monoclinic BrCl₂NbO (C2/m); PET-OMAD-S+D3(BJ) (machine-learned potential); lowest Γ-point phonon frequency excluding acoustic modes (imaginary reported as negative) -78.43 cm-1
AlScIn2N4 (Cmmm); r²SCAN; ΔEf -0.72 eV atom⁻¹
HP1-S₂Si (P2₁/c), P = 4 GPa; PET-OMAD-S+D3(BJ) (machine-learned potential); atomic volume 18.4 Å³ per atom; vs expt.: S2Si (I-42d) at ambient pressure: volume 21.34 Å³/atom (diffraction)
CuTlSe2 (I-42d), on the lattice of CuInSe2; B1WC (remark: doubtful: the k-mesh, or the interpolation on it, may be too coarse); calculated minimum direct band gap 0.313 eV
rhombohedral HgMg₄SSe₄ (R3m); GGA-PBEsol; hole effective mass mh* harmonically averaged over directions 0.287 m_0
orthorhombic AlTi₄W₃ (Pmmm); HSE; average DOS within approximately ±0.2 eV of the Fermi level 0.781 states/eV per atom
tetragonal BaN₂Ti (P4/nmm); WC; elastic constant C33 144.6 GPa; elastic constant C44 36.46 GPa; ν_VRH 0.310; aggregate compressional wave velocity VP 5.691 km/s; transverse elastic wave velocity in the polycrystal 2.985 km/s; Debye temperature from elastic wave velocities 397.2 K
MgCdSSe (R3m), -2.25% biaxial strain in the (0001) plane, other dimensions held; GGA-PBEsol; calculated minimum direct band gap 1.322 eV
K2VBr3F (Immm), on the lattice of K2VCl3F; r²SCAN (remark: without LO-TO splitting); top zone-centre optical mode 419 cm-1
rhombohedral GaInLa₂O₆ (R3̄); r²SCAN; lowest Γ-point phonon frequency excluding acoustic modes (imaginary reported as negative) 41.11 cm-1
tetragonal InIr₂Pb (P4/mmm), keeping the Ir₂InGa lattice; HSE; lowest Γ-point phonon frequency excluding acoustic modes (imaginary reported as negative) 99.37 cm-1
GeO2 (I41/amd); DFT-LDA (remark: doubtful: it includes the strain energy of another functional's geometry); ΔEf -1.95 eV atom⁻¹; vs expt.: GeO2 (phase not stated): formation enthalpy -580 kJ/mol (298 K)
TaWSe3Te (P3m1); LDA (VWN); average DOS within approximately ±0.2 eV of the Fermi level 0.568 states/eV per atom
Al5Sb2As3 (Cm); r²SCAN; ρ 3.952 g cm⁻³; mean distance to the closest neighbouring atom 2.501 Å; cell parameter a 13.79 Å; length of lattice vector b 4.155 Å; c-axis length 10.17 Å; conventional unit cell angle β 119.6 deg
monoclinic Pb₄S₂SnTe₃ (Cm); GGA-PBEsol (remark: doubtful: the gap is so narrow that the bands may be inverted); me* 0.11 m_0
Al3PSb2 (Pmm2), on the lattice of Ga3PSb2; DFT-LDA; calculated Eg 0.40 eV
tetragonal CuP₂Y (I4̄m2); GGA-PBEsol (remark: doubtful); average Fermi velocity 4.535 10⁵ m/s
NbCu (P63/mmc); HISS; K0 166 GPa
antiperovskite Mn₄N (Pm3̄m), P = 6 GPa; r²SCAN; total magnetic moment per atom 2.70 μB per atom; vs expt.: Mn4N (ε, Pm-3m) at ambient pressure: saturation moment per atom 0.234 μB (77 K)
monoclinic Ge₄PbSi (Cc); PET-OMat-S (machine-learned potential); ΔEf 0.13 eV atom⁻¹
rhombohedral CaN₂Ti (R3̄m), keeping the CaHfN₂ lattice; HSE; calculated minimum direct band gap 2.082 eV
orthorhombic Al₂GaNP₂ (Imm2); PET-OMAD-S+D3(BJ) (machine-learned potential); ΔEf -0.50 eV atom⁻¹
tetragonal AuNbTa₂ (P4/mmm); HSE; average DOS within approximately ±0.2 eV of the Fermi level 0.685 states/eV per atom; average Fermi velocity 4.535 10⁵ m/s; Hill shear modulus 61.89 GPa; modulus of elasticity (Hill average) 168.4 GPa; elastic constant C11 282.2 GPa; elastic constant C12 181.2 GPa
antiferrodistortive O₃SrTi, +2% strain along the [100] axis, no transverse cell relaxation; rigid-ion Morse (force field) (remark: doubtful); E_strain 4.563 meV atom⁻¹; uniaxial stress (+ tensile, − compressive) 5.916 GPa